Within HSE, the (10-10) surface plane of Mg-Y-Pd-Au compound Mg3Y3Pd2Au (P-62m, No. 189) (19.3 Å film) is found to have a calculated bandgap of 0.00 eV. Within GGA-PBEsol, a Re_Zr center in scheelite-type zirconium(IV) silicate (1 in 8) is found to have a total magnetization of the cell of 1 μB and a largest on-site spin moment of 0.604 μB. Within r2SCAN+SOC, ZrInSeS (R3m) is found to have a volume per atom of 24.6 Å³ per atom. TaNbSn3S7Se3 (Cm) was studied in MACE-MPA-0 (machine-learned potential) (remark: doubtful: it includes the strain energy of another functional's geometry), where its formation energy per atom equals -0.57 eV/atom. Within HSE, a P_Sb center (6-fold site) in indium monoantimonide-IV (Cmcm, No. 63) (1 in 12) is found to have an average DOS within approximately ±0.4 eV of the Fermi level of 0.292 states/eV per atom. The (101) surface plane of Y-Au-Bi compound Y2Au2Bi (P4/mbm, No. 127) (10.3 Å film) was studied in r2SCAN+rVV10, where its calculated bandgap equals 0.00 eV. A neutral O interstitial in SmC3O6H3 (R3m) (26-atom cell) was studied in GGA-PBEsol, where its average DOS within approximately ±0.4 eV of the Fermi level equals 0.425 states/eV per atom, its spin polarization ratio near the Fermi energy equals 98.53 %, its total magnetization of the cell equals 10 μB and its largest on-site spin moment equals 4.984 μB. Within GGA-PBEsol, a manganese substitutional on yttrium in tetragonal Si$_2$Y (1-in-10 replacement) is found to have an average DOS within approximately ±0.4 eV of the Fermi level of 0.468 states/eV per atom, a spin polarization ratio near the Fermi energy of -5.31 %, a total magnetization of the cell of 1.194 μB and a largest on-site spin moment of 1.290 μB. An Ag_W center in hexagonal tungstia (P6/mmm, No. 191) (11.1% Ag) was studied in HSE (remark: doubtful), where its calculated maximum bandgap in the neighbourhood of the Fermi energy equals 1.061 eV. As measured, WO3 (hexagonal, P6/mmm) has a band gap of 2.74 eV (nanostructure, UV-vis diffuse reflectance). The (100) surface plane of RhCoP (rhodium cobalt phosphide) (P4/nmm, No. 129) (3.5 Å film) was studied in GGA-PBEsol, where its γ_surf equals 2.20 J/m². Within r2SCAN+D3(BJ)-ATM, a Na_Sr center in SrBi2O4 (strontium bismuth oxide) (C2/m, No. 12) (1 in 4) is found to have an energy of substitution of 5.26 eV. Within GGA-PBEsol, a Va_Mg (q = 0) center (4-fold site) in MgV2O4 (magnesium vanadium oxide) (R3m, No. 160) (28-atom cell, from the pure elements) is found to have an E_form of 3.20 eV. PdNiGeSi (Pmn21) was studied in GGA-PBEsol (remark: without LO-TO splitting), where its ω_max(Γ) equals 347 cm^-1. L12 CrNi3 was studied in WC, where its net magnetic moment μ equals 0.55 μB per atom. Within r2SCAN0, a Sn_Bi center in Sr3Bi2 (tristrontium dibismuthide) (P-3m1, No. 164) (1 in 12) is found to have a total magnetization of the cell of 1 μB and a largest on-site spin moment of 0.378 μB. Within HSE, the (100) surface plane of BaNiAuP (barium nickel gold phosphide) (P4/nmm, No. 129) (3.9 Å film) (remark: doubtful: it includes the strain energy of another functional's geometry) is found to have a γ_surf of 0.66 J/m².